| crystal | symmetry | case | measured | functional | remark | result |
|---|---|---|---|---|---|---|
| hcp cobalt | - | (0001) facet, slab thickness = 6.0 Å | bulk Co (P63/mmc): band gap 0 eV (a metal, no gap) | HSE06 | - | calculated VBM–CBM gap 0.00 eV |
| La6Ga2NO | Fm-3m | neutral point defect V_La, pure-element reservoirs, 30-atom supercell | - | r2SCAN+D3(BJ)-ATM | doubtful: it includes the strain energy of another functional's geometry | formation energy 1.62 eV |
| Ag2GaAl6 | C2/m | (100) surface, 4.2 Å film | - | PBEsol | doubtful | density of states N(E) averaged over approximately EF ± 0.2 eV 0.575 states/eV per atom |
| ordered Ta0.5Nb0.5WSe4 | P3m1 | point defect In_W (site 2 of 2), site fraction 1/8 | - | optPBE-vdW | doubtful: the cells may differ in a second way, such as a distortion that only some of them made, so their differences needn't come from the stated change | density of states N(E) averaged over approximately EF ± 0.4 eV 0.511 states/eV per atom |
| CrRh | P4/mmm | (110) facet, slab thickness = 11.1 Å | - | r2SCAN+rVV10 | - | density of states N(E) averaged over approximately EF ± 0.2 eV 1.041 states/eV per atom; spin polarization P close to the Fermi level 61.66 %; max. atomic spin moment ms 3.722 μ_B |
| Tl2BiAsTe4 | P2/m | point defect Ge_As, site fraction 1/4 | - | r²SCAN | - | lattice parameter along the a axis 7.655 Å; b lattice parameter 4.425 Å; lattice parameter c 8.241 Å; average of the 6 shortest interatomic distances from the doping site 3.042 Å; volumetric strain based on volume per atom -0.870 % |
| Ag2B2TeSe3 | P1 | - | - | r²SCAN | - | electron band mass 0.34 m0 |
| RbMgMnCl6 | C2 | - | - | MS1 | - | max. atomic spin moment ms 3.778 μ_B |
| Hf3Mn2Fe | P4/mmm | - | - | PBEsol | - | volume 15.1 Å³ per atom |
| ordered Ba0.75Sr0.25Se0.25Te0.75 | Amm2 | - | - | r²SCAN | doubtful | electron band mass 0.39 m0 |
| Mg2HfZn3 | P4/mmm | - | - | r²SCAN | - | volume 17.3 Å³ per atom |
| Ca2LaTaN4 | Pmn2_1 | neutral point defect Ca_Ta, 32-atom host supercell | - | PBEsol | - | net spin magnetization integrated over the cell 2.967 μ_B; max. atomic spin moment ms 0.405 μ_B |